First-principles data

MACE-MPA-0 (machine-learned potential) run on ordered Mg2Zn0.5Cd0.5Zr2 (No. 65) finished: volume = 21.3 Å³/atom
r2SCAN run on YAgCu (No. 107) finished: volume = 19.4 Å³/atom
MACE-MPA-0 (machine-learned potential) run on V3InO6 (R3) finished: volume = 11.2 Å³/atom
PET-OMat-S (machine-learned potential) run on Co8Ni3 (No. 12) finished: volume = 10.8 Å³/atom
r2SCAN run on ordered Cu2SnTe2.5S0.5 (No. 1) finished: volume = 27.1 Å³/atom
MACE-MPA-0 (machine-learned potential) run on In2SnGeO7 (Cm) finished: volume = 14.3 Å³/atom
HSE06 run on cesium manganese bromide (No. 194) (remark: not the ground state) finished: volume = 34.6 Å³/atom; vs lab value: volume = 32.76 Å³/atom (diffraction)
r2SCAN run on Ti3MoPt (No. 63) finished: volume = 15.6 Å³/atom
PBEsol run on Zr5TiZn6 (Cmmm) finished: volume = 17.4 Å³/atom
PBEsol run on wurtzite boron phosphide finished: volume = 11.5 Å³/atom; vs lab value: BP (F-43m): volume = 11.77 Å³/atom (diffraction)
r2SCAN+D3(BJ) run on Sr2SI2 (No. 12) finished: volume = 37.1 Å³/atom
r2SCAN run on W3SeO12 (No. 5) finished: volume = 11.0 Å³/atom
r2SCAN run on Ti2Co3Al2 (No. 160) finished: volume = 13.5 Å³/atom
PET-MAD-S 1.6 (machine-learned potential) run on CaMgC3 (No. 31) finished: volume = 14.6 Å³/atom
r2SCAN run on K2Li3Br5 (C2/m) finished: volume = 27.2 Å³/atom
rev-vdW-DF2 run on Ge2SeTe (Pmc21) finished: volume = 25.9 Å³/atom
r2SCAN run on CuAgZnSiSe2Te2 (No. 5) finished: volume = 25.4 Å³/atom
r2SCAN run on TiSnS4 (No. 14) finished: volume = 19.4 Å³/atom
HSE06 run on Sc2Se2Te (No. 71) finished: volume = 27.0 Å³/atom
r2SCAN run on tin dioxide (No. 194) finished: volume = 28.8 Å³/atom; vs lab value: SnO2 (P42/mnm): volume = 11.92 Å³/atom (diffraction)
r2SCAN run on YRhCd4 (No. 216) finished: volume = 20.2 Å³/atom
r2SCAN run on FrMnBr3 (P63/mmc) (remark: not the ground state) finished: volume = 34.3 Å³/atom
MACE-MPA-0 (machine-learned potential) run on Nb3Rh (No. 223) finished: volume = 17.3 Å³/atom; vs lab value: volume = 16.73 Å³/atom (diffraction)
rVV10 run on Ge3Te4 (No. 166) finished: volume = 29.3 Å³/atom